Simulation summary

ZnMo2O6 (#150) (double counting: following, bands: r2scan, kelvin: 600) was studied in r2SCAN+DMFT at 600 K, paramagnetic, where its paramagnet's gap by DMFT equals 0.0 eV, its paramagnet's largest lasting local moment along one axis by DMFT equals 0.49 μB and its largest instantaneous local moment along one axis by DMFT equals 1.65 μB.
VOF (#92) (transition: Curie) was studied in r2SCAN+U fit to orders, Monte Carlo, where its Curie temperature by the fit to orders equals 162 K.
Within r2SCAN+rVV10, Cu2NiWS5 (P3) is found to have a density of 5.70 g/cm³, an energy above competing phases of 81 meV/atom, a cohesive energy of 4.58 eV/atom and a states at Fermi level of 0.28 per eV per atom.
Within DFT (r2SCAN), TiTaCr (#156) is found to have a density of 9.81 g/cm³, an energy above competing phases of 72 meV/atom, a cohesive energy of 5.31 eV/atom and a states at Fermi level of 0.83 per eV per atom.
Mg3Ga2O4 (P21/m) was studied in DFT (r2SCAN), where its density equals 4.62 g/cm³, its energy above competing phases equals 62 meV/atom, its cohesive energy equals 4.78 eV/atom and its states at Fermi level equals 0.07 per eV per atom.
When TiFe2 (P63/mmc) is measured, the bulk modulus is 193 GPa (powder, energy-dispersive XRD in diamond anvil cell). Within DFT (r2SCAN), C14 Laves phase TiFe2 is found to have a bulk modulus of 146 GPa.
Within DFT (r2SCAN), CaCo2P2 (P4/nmm) is found to have an energy of formation of -0.8 eV/atom.
Within DFT (r2SCAN), V2O5 (#44) (element: Li) is found to have a capacity on filling it with Li of 142 mAh/g.
Ir2OsO6 (P42/mnm) was studied in DFT (r2SCAN), where its shear modulus equals 112 GPa and its Young's modulus equals 299 GPa.
Mn3CTe (#115) was studied in DFT (r2SCAN), where its volume equals 16 Å³/atom.
CaPbO3 (Pnma) was studied in r2SCAN+rVV10, where its bulk modulus equals 134 GPa.
Within DFT (r2SCAN), ZrMoMn (Imma) is found to have a largest atomic moment of 2.75 μB, a magnetisation of 0.00 T, a size of the spin polarisation at Fermi level of 0.00 % and a lead of parallel spins over the best other order of -74 meV per magnetic atom.
Co2FeGa (Fm-3m) was studied in DFT-PBEsol, where its density equals 9.03 g/cm³, its energy above competing phases equals -22 meV/atom and its states at Fermi level equals 0.26 per eV per atom.
Within r2SCAN+rVV10, HfFe3Ag2As4 (#6) is found to have an energy of formation of -0.2 eV/atom.
The (111) surface plane of Fe2SiO4 (#70) was studied in DFT (r2SCAN), where its ionization energy equals 3.9 eV.
Mn3CdN (Pm-3m) was studied in DFT (LDA), where its gain of a non-collinear order over the lowest collinear one equals 18.6 meV per magnetic atom, its gain of a non-collinear order with the crystal held equals 20.8 meV per magnetic atom, its gain of a non-coplanar order over the lowest flat or collinear one equals 0.0 meV per magnetic atom, its gain of the lowest order found, collinear or not, over the try's own equals 81.1 meV per magnetic atom, its angle between the nearest spins that lie on no one line equals 120 ° and its net moment per magnetic atom with spins free to turn equals 0.00 μB.
Within DFT (r2SCAN), SrHfPtAu2 (#15) is found to have a density of 12.62 g/cm³, an energy above competing phases of 75 meV/atom, a cohesive energy of 5.03 eV/atom and a states at Fermi level of 0.44 per eV per atom.
The (111) surface of Cu3Sn (Pmma) was studied in DFT-PBEsol, where its surface energy equals 1.0 J/m2.
Within r2SCAN+rVV10, Sr3PbSe4 (#63) is found to have a net moment of 0.0 μB/atom.
Within r2SCAN+U, CrSi2O5 (#12) is found to have a volume of 15 Å³/atom.
Within DFT (r2SCAN), Al4Si3 (P-4m2) is found to have a density of 2.42 g/cm³, an energy above competing phases of 91 meV/atom, a cohesive energy of 3.96 eV/atom and a states at Fermi level of 0.27 per eV per atom.
TiV3N4 (#65) was studied in DFT (r2SCAN), where its largest atomic moment equals 1.34 μB, its magnetisation equals 0.00 T and its size of the spin polarisation at Fermi level equals 0.00 %.
Within r2SCAN+rVV10, chalcopyrite BeSiAs2 is found to have a density of 4.13 g/cm³, an energy above competing phases of -118 meV/atom and a cohesive energy of 4.00 eV/atom.
Al2SnSi2 (#143) was studied in DFT (r2SCAN), where its volume equals 21 Å³/atom.
Mg5CrAs4 (P21/m) was studied in r2SCAN+rVV10, where its energy of formation equals -0.6 eV/atom.
Sr3Sc2Si3O12 (#230) was studied in DFT (r2SCAN), where its energy of formation equals -3.4 eV/atom.
SnNbSe4 (#194) was studied in r2SCAN+rVV10, where its density equals 5.50 g/cm³, its energy above competing phases equals 225 meV/atom, its cohesive energy equals 4.01 eV/atom and its states at Fermi level equals 0.31 per eV per atom.
Within DFT (r2SCAN), La2AlWN5 (#129) is found to have an energy of formation of -1.1 eV/atom.
Sr2SBr2 (R-3m) was studied in r2SCAN+rVV10, where its energy of formation equals -2.4 eV/atom.
The (210) surface plane of Co3O2F4 (#136) was studied in DFT (r2SCAN) (remark: may be polar), where its surface energy equals 0.9 J/m2.
CuCdO2 (#14) was studied in r2SCAN+U, where its density equals 7.51 g/cm³ and its energy above competing phases equals 47 meV/atom.
Within hybrid DFT (HSE06), Li24Zr6O19(O2)5 (#1) is found to have a calculated band gap of 4.0 eV.